According to DFT-PBEsol, Hf1 N2 Nb1 [P-3m1, #164] (superlattice with 2/2 periodicity) has an atomic volume of 11 Å³ per atom.
According to HISS+SOC, Ge1 Li2 Te4 Zn1 [I-4, #82] has a me* of 0.58 m_e.
According to DFT-PBEsol, C1 N5 Nb1 Ti5 [P3m1, #156] has a theoretical electronic band gap of 0.0 eV.
According to DFT-r2SCAN, L12 Ni3Ge (remark: doubtful: the average over energy may be far from the value at the Fermi level itself, and can even change the other way) has a D(E) averaged from about 0.2 eV below to about 0.2 eV above EF of 0.582 states/eV per atom.
At the DFT-r2SCAN level, Al1 Ga1 N2 Y6 [Fm-3m, #225] ([110]–[001] shear strain: +2.25%) shows a nearest-neighbor distance averaged over all atoms of 2.568 Å, a shortest Ga–neighbor distance in the first coordination shell of 3.334 Å and a longest Ga–neighbour distance in the first coordination sphere of 3.388 Å.
At the PBEsol+U level, Hf1 O6 Pb2 Ti1 [Cm, #8] shows an atomic volume of 14 Å³ per atom.
At the PET-MAD-S 1.6 (machine-learned potential) level, N2 O1 Ti2 [I4/mmm, #139] shows an atomic volume of 14 Å³ per atom.
At the DFT-r2SCAN level, Ag1 Ca2 P2 Pd1 [P-6m2, #187] (remark: doubtful) shows a c-axis resistivity due to electron-phonon scattering at 300 K of 4654 μΩ cm.
According to PET-MAD-S 1.6 (machine-learned potential), F2 H1 Na1 [R-3m, #166] has an atomic volume of 12 Å³ per atom. Experiment gives it a volume of 11.98 Å³/atom (diffraction).
At the PET-OMAD-S (machine-learned potential) level, TaNbPt8 [P4/m] shows a bulk modulus K of 261 GPa.
According to DFT-HSE06, LiRuBr4 [I-4] (remark: doubtful: a missing or small moment may come from starting with too little spin, or none) has a lowest optical-branch frequency at the BZ center (negative for an imaginary mode) of -42.65 1/cm.
According to DFT-r2SCAN, GaB2P3 [P3m1] (remark: without LO-TO splitting) has a highest Γ-point phonon frequency of 766 1/cm.
At the DFT-PBEsol level, C2 P1 Sn1 Ta4 [P-6m2, #187] shows a D(E) averaged from about 0.2 eV below to about 0.2 eV above EF of 0.389 states/eV per atom, a Voigt–Reuss–Hill shear modulus of 104.6 GPa, an E_VRH of 269.6 GPa, a c11 of 329.6 GPa, a c12 of 114.8 GPa and a c13 of 176.7 GPa.
According to DFT-r2SCAN, Mo1 Ni4 [I4/m, #87] has a unit-cell parameter a of 5.672 Å, a unit-cell edge length c of 3.520 Å, a ρ of 9.698 g/cm3, a nearest-neighbor distance averaged over all atoms of 2.507 Å and an average bond length from Mo to its 12 closest atoms of 2.524 Å. Experiment gives Mo1 Ni4 (I4/m) a = 5.72, c = 3.56 Å (D1a).
At the DFT-PBEsol level, Au1 Cu1 Pd1 Sn1 [I-4m2, #119] shows a ΔHf of -0.2 eV atom⁻¹.
At the DFT-HSE06 level, IrCuGa4 [I422] shows a theoretical electronic band gap of 0.0 eV.
According to DFT-PBEsol, beta-cristobalite SiO2 [I-42d, #122] (remark: without LO-TO splitting) has a highest Γ-point phonon frequency of 1110 1/cm. Experimentally, SiO2 (rutile (stishovite), P42/mnm) has a highest zone-centre phonon of 967 cm⁻¹ (Raman scattering).
At the MACE-MPA-0 (machine-learned potential) level, Zr6C2N [P-31m] shows a Voigt–Reuss–Hill shear modulus of 65.11 GPa, an E_VRH of 166.8 GPa, a c11 of 261.9 GPa, a c12 of 66.79 GPa, a c13 of 69.99 GPa and a c33 of 207.7 GPa.
According to DFT-PBEsol, Al1 In1 P2 [P-4m2, #115] has an atomic volume of 23 Å³ per atom.
According to DFT (LDA), fcc Rh has a D(E) averaged from about 0.2 eV below to about 0.2 eV above EF of 1.229 states/eV per atom and a mean Fermi velocity ⟨vF⟩ of 6.384 10⁵ m/s.
At the r²SCAN0 level, Be5 S1 Te4 [R3m, #160] shows a theoretical smallest valence-to-conduction band gap at the same k-point of 3.691 eV.
According to DFT-r2SCAN, In2 Te5 [I4/m, #87] (remark: doubtful) has a me* of 0.32 m_e.
According to DFT-PBEsol, Al1 In1 N4 Sc2 [R-3m, #166] has a zero-frequency electronic refractive index (directional average) of 2.919 and an extraordinary minus ordinary refractive index of -0.038.
According to DFT-PBEsol, Cl1 I4 Rb5 [Immm, #71] has a polycrystalline shear wave velocity of 1.276 km s⁻¹ and a θD^el of 118.4 K.
According to DFT-r2SCAN, As1 In4 N2 Sb1 [Pmm2, #25] (remark: without LO-TO splitting) has a highest Γ-point phonon frequency of 431 1/cm.
According to rVV10, TiVSeTe3 [P3m1] has a ΔHf of -0.5 eV atom⁻¹.
At the PET-OMat-S (machine-learned potential) level, Rb2PI5 [I4mm] shows an atomic volume of 48 Å³ per atom.
At the SevenNet-l3i5 (machine-learned potential) level, Si3Ge2C [Imm2] (remark: doubtful: it relaxed to a cell whose proportions differ from the given one's by over 8%) shows a ΔHf of 0.1 eV atom⁻¹.
According to DFT-r2SCAN, Cd4 Mg1 O5 [I-4, #82] (remark: doubtful) has a lattice thermal conductivity parallel to c (300 K) of 7.080 W/mK.
At the DFT-r2SCAN level, monoclinic ZrO2 shows an atomic volume of 12 Å³ per atom. In experiments on it, the volume is 11.70 Å³/atom (diffraction).
At the vdW-DF-cx level, CdZr [P4/nmm] shows a D(E) averaged from about 0.2 eV below to about 0.2 eV above EF of 0.740 states/eV per atom and a mean Fermi velocity ⟨vF⟩ of 3.912 10⁵ m/s.
At the DFT-PBEsol level, CuInSn [P4/nmm] shows a c33 of 112.2 GPa, a c44 of 23.21 GPa, a free-carrier plasma energy averaged over all directions of 7.315 eV, an in-plane Drude plasma frequency of 7.441 eV, a ħω_p,c of 7.056 eV and a ρ0λ averaged over transport directions of 10.08 10⁻¹⁶ Ω m².